r²SCAN-L run on orthorhombic MgCd₃Hf₄Bi₄ [Amm2] finished: density of states within about 0.4 eV of the Fermi level = 0.448 states/eV per atom
DFT (PBEsol) run on cubic CaPb₃ [Pm3̄m], -1% (001) biaxial strain finished: lowest optical phonon at the zone centre (negative if imaginary) = 41.07 cm⁻¹
GAM run on triclinic C₁₆H₁₀ZnN₄O₂ [P1̄], uniaxial strain ∥ [100]: -2.4% finished: hole mass (harmonic mean over directions) = 2.785 m_e
DFT (r2SCAN) run on tetragonal Fe₂WCSn [P4/mmm] finished: formation energy = 0.2 eV/atom
vdW-DF-cx run on RbCdCO3H [P-6m2], on the lattice of KCdCO3H (remark: doubtful) finished: hole mass (harmonic mean over directions) = 3.917 m_e
DFT (PBEsol) run on orthorhombic LaInO₃ [Pnma], +2.4% (001) biaxial strain finished: volume = 14 Å³/atom [experiment: unstrained LaInO3 (Pnma): volume 13.97 Å³/atom (295 K, diffraction)]
r²SCAN+rVV10 run on orthorhombic PbSnSe₂ [Amm2], uniaxial strain ∥ [010]: -1% finished: volume = 27 Å³/atom
PBEsol+U run on AuBi3O6 [P2/m] (remark: doubtful) finished: hole mass (harmonic mean over directions) = 1.637 m_e